According to AM05, cubic Mg2Ge has an energy of formation of -0.2 eV/atom. In experiments on it, the formation enthalpy is -103 kJ/mol, or -0.355 eV/atom (least negative of the published measurements). According to SCAN, pyrite-type RhSe2 has an energy of formation of -0.4 eV/atom. According to AM05, KI (Fm-3m) (remark: without LO-TO splitting) has a top optical phonon of 85 cm-1. In the lab, KI (Fm-3m) shows a highest zone-centre phonon of 101 cm⁻¹ (film, far-infrared transmission). According to GGA-PBE, AuTeI (P21/c) has a computed band gap of 1.0 eV. In experiments on AuTeI (P21/c), the optical gap is 0.9 eV (approximate value, spectral reflectance). According to GGA-PBE, C15 HfV2 has a lattice constant a of 7.318 Å. Measurements on it find a = 7.387 Å (diffraction). At the revPBE+D3 level, hemimorphite (Zn4Si2O7(OH)2·H2O) shows a lattice constant a of 8.466 Å, a lattice constant b of 10.823 Å and a lattice constant c of 5.124 Å. When it is measured, a = 8.37, b = 10.722, c = 5.118 Å (orthorhombic hemimorphite, single crystal, single-crystal X-ray diffraction, on the paper's own axes). According to r²SCAN+D3, AlB2-type YB2 has an energy of formation of -0.7 eV/atom. At the r²SCANh level, BaYb2CuO5 (Pnma) shows a spin moment of Yb of 0.98 μB and a spin moment of Cu of 0.68 μB. At the r²SCAN+rVV10 level, SrCu2O2 (I41/amd) shows a lattice constant a of 5.411 Å and a lattice constant c of 9.798 Å. Measurements on SrCu2O2 (I41/amd) find a = 5.469, c = 9.826 Å (powder). According to B3LYP, LaOs2 (P63/mmc) has a net moment of 0.0 μB/atom. According to revTPSS, KCN (Pmmn) (remark: in the model cell's axes, which needn't be the real crystal's) has an elastic constant C11 of 24.8 GPa, an elastic constant C12 of 3.9 GPa, an elastic constant C13 of 15.7 GPa, an elastic constant C33 of 35.6 GPa, an elastic constant C44 of 1.8 GPa and an elastic constant C66 of 4.6 GPa. At the PBE+D3 level, BaGa4Se7 (Pc) shows a lattice constant a of 7.646 Å, a lattice constant b of 6.519 Å, a lattice constant c of 14.681 Å and a cell angle β of 121.13 degrees. When it is measured, a = 7.625, b = 6.511, c = 14.702 Å (X-ray diffraction, on the paper's own axes). According to rev-vdW-DF2, cubic Cs2NaFeCl6 has a lattice constant a of 10.302 Å. In the lab, it shows a = 10.333 Å (X-ray powder diffraction). At the r²SCAN level, Ag2VI3O11 (Pbca) shows a cohesive energy of 3.41 eV per atom. According to BEEF-vdW, jeppeite (K2Ti6O13) (C2/m) has a volume of 13 Å³/atom. Measurements on K2Ti6O13 (C2/m) find a volume of 12.73 Å³/atom (diffraction). At the B3LYP level, IrSb3 (Im-3) (r2SCAN-optimized structure) shows a computed least direct gap of 0.87 eV. At the OFR2 level, Rh2FeSn (I4/mmm) shows a lattice constant a of 4.099 Å and a lattice constant c of 7.008 Å. When Rh2FeSn (I4/mmm) is measured, a = 4.15, c = 6.912 Å (tetragonally distorted Heusler, 293 K). At the r²SCAN0 level, K2AgVS4 (Fddd) shows a computed band gap of 3.3 eV. At the rVV10 level, Fe2As (P4/nmm) shows an energy of formation of 0.0 eV/atom. According to r²SCANh, Ca2CuO3 (Immm) has a computed least direct gap of 2.88 eV. According to HSE06, EuIn2As2 (P63/mmc) has a volume of 28 Å³/atom. Measurements on it find a volume of 27.42 Å³/atom (90 K, diffraction). According to HSEsol, rock-salt BaTe (Fm-3m) has an energy of formation of -2.0 eV/atom. When it is measured, the formation enthalpy is -269.6 kJ/mol. According to vdW-DF3-opt2, spinel ZnGa2O4 (remark: without LO-TO splitting) has a top optical phonon of 675 cm-1. In the lab, it shows a highest zone-centre phonon of 714 cm⁻¹ (Raman). At the PBE+U level, Sr3Cr2O8 (R-3m) shows a volume of 14 Å³/atom. Experiment gives it a volume of 13.89 Å³/atom (diffraction). According to r²SCAN, perovskite KCuF3 (I4/mcm) has an energy of formation of -2.4 eV/atom. At the optB86b-vdW level, cubic Laves phase CeAl2 shows a bulk modulus of 75 GPa. Measurements on it find a bulk modulus of 62 GPa (C15 Laves, powder, 298 K, Murnaghan fit below 15 GPa, helium medium, high-pressure XRD). According to r²SCAN+D3, A15 V3Ga has a volume of 14 Å³/atom. At the r²SCANh level, Ce15B8N25 (R-3c) shows a volume of 13 Å³/atom. Experimentally, it has a volume of 13.38 Å³/atom (diffraction). According to r²SCAN, antifluorite Li2O has a volume of 8 Å³/atom. Measurements on it find a volume of 8.19 Å³/atom (diffraction). According to vdW-DF-cx, calcite-type CoCO3 has a lattice constant a of 4.641 Å and a lattice constant c of 14.679 Å. When it is measured, a = 4.66, c = 14.979 Å (calcite structure, powder, 300 K, energy-dispersive XRD). At the vdW-DF3-opt2 level, Cu2MnAl Heusler alloy (Fm-3m) shows a net moment of 0.9 μB/atom. As measured, it has a saturation moment per atom of 1.03 μB (Heusler, 0 K). At the optB88-vdW level, KAl3(SO4)2(OH)6 (R-3m) shows an elastic constant C33 of 76.9 GPa, an elastic constant C44 of 47.8 GPa and an elastic constant C66 of 69.6 GPa.